Calculated properties

FeMnCaSi₂(1 0 0) surface (I4̄m2), 3.8 Å thin film | HSE06 hybrid DFT | highest spin magnetic moment among all atomic sites 3.966 μ_B
Hf3VS4Se4 (Pm), sheet, 1 layer | HSE06+D3(BJ) | highest spin magnetic moment among all atomic sites 1.323 μ_B
MnCaF₆(0 1 0) surface (C2/m), 14.3 Å thin film | TM | highest spin magnetic moment among all atomic sites 2.669 μ_B
Sr₃Fe₃Si₂NbO₁₄ (P321) | optB86b-vdW+U (remark: not the ground state) | highest spin magnetic moment among all atomic sites 4.327 μ_B; vs measured: ordered moment = 3.87 μB (for Fe, 1.8 K, neutron powder diffraction)
Mo₃ZrS₅Te₃ (P3m1) | HSEsol | highest spin magnetic moment among all atomic sites 0.350 μ_B
Sr4RuGaO8 (Cmmm) | DFT (PBEsol) (remark: not the ground state) | highest spin magnetic moment among all atomic sites 1.577 μ_B
ferric oxide (R3̄c) | HSE06 hybrid DFT (remark: doubtful: the run may have ended in a false, metastable or unconverged electronic or spin state) | highest spin magnetic moment among all atomic sites 1.018 μ_B; vs measured: ordered moment = 4.22 μB (for Fe)
TaSmNaKO₅ (P4/nmm) | CAM-B3LYP | highest spin magnetic moment among all atomic sites 4.905 μ_B
IrSr₄O₆ (R3̄c) | DFT (PBEsol) | highest spin magnetic moment among all atomic sites 0.484 μ_B
HfMnF₆ (R3̄) | DFT (PBEsol) | highest spin magnetic moment among all atomic sites 4.371 μ_B
Mn₂Ca₂O₂SSe (P1) | DFT-LDA | highest spin magnetic moment among all atomic sites 4.484 μ_B
Ni₂La₂O₅ (C2/c) | BEEF-vdW (remark: doubtful: the moment doesn't fit the electron count, so bands are partly filled on this k-mesh) | highest spin magnetic moment among all atomic sites 1.313 μ_B